DFT results

formula; space group; system; method; remark; result; lab value
Rb; I41/amd; -; DFT (LDA); -; "electronic density of states near the Fermi level (within about 0.2 eV) 0.867 states/eV per atom; average Fermi velocity 6.300 10⁵ m/s"; -
Zn4S3Te; Cm; -1% biaxial strain in the (001) plane; Stillinger-Weber (force field); -; "strain energy 1.894 meV per atom; average in-plane stress (tensile positive) -1.354 GPa"; -
rhombohedral IrCo3Si4 (iridium cobalt silicide); R3, No. 146; under uniaxial strain of +2% in the [0001] direction, other dimensions fixed; DFT-PBE; -; "strain energy 5.418 meV per atom; longitudinal stress in uniaxial tension (+) or compression (−) 7.366 GPa"; -
trigonal MgZnO2 (magnesium zinc oxide); P3m1, No. 156; biaxially strained by -3% in the (0001) plane; DFT-PBEsol; -; average volume per atom 11.5 Å³ per atom; -
alpha-cristobalite silicon(IV) oxide; P41212, No. 92; -; MACE-MPA-0 (machine-learned potential); -; formation enthalpy -2.98 eV per atom; formation enthalpy = -909.5 kJ/mol (α-cristobalite, 298 K)
orthorhombic SnGeSe2; Pmc21, No. 26; -; SCAN; -; orientationally averaged effective hole mass (harmonic average) 0.358 m0; -
PdNiGeSi; Pmm2; -; WC; -; "electronic density of states near the Fermi level (within about 0.2 eV) 0.312 states/eV per atom; average Fermi velocity 6.113 10⁵ m/s"; -
orthorhombic GeS; Pnma; -; rev-vdW-DF2; -; "lattice constant a 10.57 Å; cell length b 3.686 Å; c-axis length 4.277 Å; mass density 4.174 g/cm³; average distance from each atom to its closest neighbor 2.460 Å"; a = 10.494, b = 3.642, c = 4.305 Å (orthorhombic layered, single crystal, 300 K, single-crystal XRD, on the paper's own axes), density = 4.24 g/cm³ (orthorhombic, single crystal, calculated from X-ray cell)
trigonal Zn8S5Se3; P3m1, No. 156; -; DFT-PBEsol; -; average volume per atom 20.4 Å³ per atom; -
ZrSiC2; P3m1; -; GW (G0W0 from PBE); -; calculated minimum direct band gap 1.620 eV; -
Cd4S2SeTe; Pm; at 1.5 GPa; HSE06@PBE; -; calculated minimum direct band gap 1.108 eV; -
trigonal Cd5HgS5Se; P31m, No. 157; -; PBE0; -; calculated minimum direct band gap 2.473 eV; -
cubic Swarts reagent; Fm-3m, No. 225; -; DFT (LDA); doubtful; orientationally averaged effective hole mass (harmonic average) 0.724 m0; -
orthorhombic WMoO6 (tungsten molybdenum oxide); Pmm2, No. 25; biaxially strained by +1.5% in the (010) plane; DFT-PBE; -; "lattice constant a 3.848 Å; cell length b 7.494 Å; c-axis length 4.101 Å; mass density 5.276 g/cm³; average distance from each atom to its closest neighbor 1.828 Å; minimum first-shell distance around Mo 1.713 Å"; -
GdIrRh2Ge2; Imma; -; PBE+U; -; average volume per atom 17.3 Å³ per atom; -
monoclinic Mo2SiGe3; Pm, No. 6; pressurized to 15 GPa; DFT (r2SCAN); -; "lattice constant a 6.116 Å; cell length b 3.342 Å; c-axis length 8.368 Å; mass density 8.503 g/cm³; average distance from each atom to its closest neighbor 2.506 Å; minimum first-shell distance around Ge 2.437 Å"; -
CrMoO6; P4mm; -; DFT-PBEsol; -; "lattice constant a 5.063 Å; c-axis length 4.191 Å; mass density 3.771 g/cm³; average distance from each atom to its closest neighbor 1.710 Å"; -
monoclinic Hf3Zr3N4O6; Cm, No. 8; applied [001]–[100] shear of +2.25%; DFT-PBE; doubtful; orientationally averaged effective hole mass (harmonic average) 1.508 m0; -
ScTaIr6B; F-43m; -; MACE-MPA-0 (machine-learned potential); without LO-TO splitting; top zone-centre optical mode 687 cm^-1; -
cubic tungstia; -; [001] axis strained uniaxially by -4.5%; DFT (r2SCAN); "doubtful; without LO-TO splitting"; top zone-centre optical mode 768 cm^-1; -
rhombohedral indium manganite; R3, No. 146; pressurized to 4 GPa; DFT-PBEsol; -; "mass density 6.632 g/cm³; average distance from each atom to its closest neighbor 1.958 Å; average Mn-site bond length (6 nearest neighbors) 2.014 Å"; -
SrAl2TiO6; P4/mmm; on the lattice of SrAl2ZrO6; TPSS; -; me* 0.92 m0; -
rhombohedral VAlO3 (vanadium aluminum oxide); R32, No. 155; biaxially strained by +1% in the (0001) plane; DFT-PBEsol; -; average volume per atom 9.3 Å³ per atom; -
Mo3ReS8; Pmm2; +1% uniaxial strain along [010]; GFN1-xTB (tight binding); doubtful: it relaxed to a cell whose proportions differ from the given one's by over 8%; "electronic density of states near the Fermi level (within about 0.4 eV) 0.229 states/eV per atom; strain energy 0.400 meV per atom; longitudinal stress in uniaxial tension (+) or compression (−) 0.726 GPa"; -
tetragonal CaPbHf2O6 (calcium lead hafnium oxide); P4/mmm, No. 123; -; DFT-PBE; -; K0 161 GPa; -
orthorhombic CoNiGeSi; Pmm2, No. 25; biaxially strained by -2% in the (100) plane; LAK; doubtful: the average over energy may be far from the value at the Fermi level itself, and can even change the other way; electronic density of states near the Fermi level (within about 0.2 eV) 0.546 states/eV per atom; -
monoclinic TaNb3Se8 (tantalum niobium selenide); P2/m, No. 10; +1.5% (100) biaxial strain, out-of-plane dimension fixed; GFN1-xTB (tight binding); -; "electronic density of states near the Fermi level (within about 0.4 eV) 1.292 states/eV per atom; strain energy 4.678 meV per atom; average in-plane stress (tensile positive) 2.312 GPa"; -
cubic Fe4GaS8 (iron gallium sulfide); F-43m, No. 216; -; DFT-PBE; not the ground state; formation enthalpy -0.41 eV per atom; -
W4Ag; I4/mmm; -; DFT-PBEsol; -; "lattice constant a 3.224 Å; c-axis length 15.38 Å; mass density 17.52 g/cm³; average distance from each atom to its closest neighbor 2.698 Å"; -
TiVO4; Cmmm; -; PW91; -; magnetic moment per atom 0.17 μB per atom; -
InGa2Al3N6; P3m1; +1.12% shear strain between [1-100] and [0001]; DFT-PBEsol; -; "average distance from each atom to its closest neighbor 1.926 Å; minimum first-shell distance around Ga 1.927 Å; distance from gallium to the furthest atom in its first coordination sphere 1.961 Å"; -
orthorhombic ScAlN2 (scandium aluminum nitride); Pna21, No. 33; biaxially strained by -0.75% in the (100) plane; DFT-PBEsol; doubtful; me* 1.16 m0; -